PET-OMat-S (machine-learned potential) run on Mn₃PtAu₂Sb₃ (space group P3m1, trigonal) finished: compression modulus = 88 GPa
PBEsol run on Sc3GaN (space group Pm-3m) finished: compression modulus = 120 GPa
LDA run on β′-AgZn (space group Pm3̄m, cubic) finished: compression modulus = 129 GPa
PET-MAD-S 1.6+D3(BJ) (machine-learned potential) run on Y₃In₅N₈ (space group Cmm2, orthorhombic) finished: compression modulus = 169 GPa
PET-OMat-S (machine-learned potential) run on FeCo₂Ni (space group C2/m, monoclinic) finished: compression modulus = 175 GPa
PET-OMAD-S (machine-learned potential) run on K₂TaSbO₆ (space group Fm3̄m, cubic) finished: compression modulus = 174 GPa
PBE run on ordered In₀.₅Ga₀.₅P (space group P4̄m2, tetragonal) finished: compression modulus = 67 GPa
PBE run on L12 Fe₃Pt finished: compression modulus = 175 GPa
PET-OMat-S (machine-learned potential) run on FeCo₄Ni₃ (space group P3m1, trigonal) finished: compression modulus = 159 GPa
PBE run on ordered CuIn₀.₅Al₀.₅O₂ (space group C2/m, monoclinic) finished: compression modulus = 139 GPa
MACE-MPA-0 (machine-learned potential) run on Ba2FeNbO6 (space group P4/mmm) (remark: not the ground state) finished: compression modulus = 138 GPa
PET-OMat-S (machine-learned potential) run on CdCu₃O₄ (space group Cm, monoclinic) finished: compression modulus = 111 GPa
MACE-MPA-0 (machine-learned potential) run on PbIn₂O₄ (space group Cc, monoclinic) finished: compression modulus = 33 GPa
r²SCAN run on rock salt ZrN (space group Fm3̄m, cubic) finished: compression modulus = 264 GPa; vs experimental value: bulk modulus = 216 GPa (single crystal, from measured single-crystal elastic constants)
SevenNet-l3i5 (machine-learned potential) run on BiNbO₄ (space group Cmmm, orthorhombic) finished: compression modulus = 141 GPa
MACE-MPA-0 (machine-learned potential) run on ZrTa₇C₈ (space group I4/mmm, tetragonal) finished: compression modulus = 368 GPa
LDA run on α-GeSe (space group Pnma) finished: compression modulus = 39 GPa; vs experimental value: bulk modulus = 37.9 GPa
r²SCAN run on cubic perovskite CaMoO₃ finished: compression modulus = 207 GPa
SevenNet-l3i5+D3(BJ) (machine-learned potential) run on ordered GaTe₀.₅Se₀.₂₅S₀.₂₅ (space group P3m1, trigonal) finished: compression modulus = 26 GPa
MACE-MPA-0 (machine-learned potential) run on CoNiCu (space group P3m1) finished: compression modulus = 172 GPa
MACE-MPA-0 (machine-learned potential) run on InAl₅PAs₅ (space group Cm, monoclinic) finished: compression modulus = 78 GPa
MACE-MPA-0 (machine-learned potential) run on ordered Mg₀.₇₅Zn₀.₂₅O (space group C2/m, monoclinic) finished: compression modulus = 154 GPa
EAM (force field) run on AlNi2Cu2 (space group R-3m) (remark: doubtful: it relaxed to a cell whose proportions differ from the given one's by over 8%) finished: compression modulus = 92 GPa
optB88-vdW run on MoSSe (space group P3m1, trigonal) finished: compression modulus = 49 GPa
PET-MAD-S 1.6 (machine-learned potential) run on Pb₅Ge₂Si₅ (space group Pmm2, orthorhombic) finished: compression modulus = 53 GPa
LDA run on ordered MgS₀.₅Se₀.₅ (space group R3m, rhombohedral) finished: compression modulus = 56 GPa
SevenNet-l3i5 (machine-learned potential) run on WCo7 (space group P4/mmm) finished: compression modulus = 214 GPa
PBEsol run on B2 YZn (space group Pm-3m) finished: compression modulus = 66 GPa; vs experimental value: bulk modulus = 62 GPa
PBE run on antiperovskite La₃AlC finished: compression modulus = 57 GPa
PET-OMAD-S+D3(BJ) (machine-learned potential) run on GaAlSb2 (space group P-4m2) finished: compression modulus = 55 GPa
MACE-MPA-0 (machine-learned potential) run on InCu₃O₂ (space group Cmme, orthorhombic) finished: compression modulus = 68 GPa
MACE-MPA-0 (machine-learned potential) run on ordered RuSn₀.₅Si₀.₅ (space group P2₁, monoclinic) finished: compression modulus = 158 GPa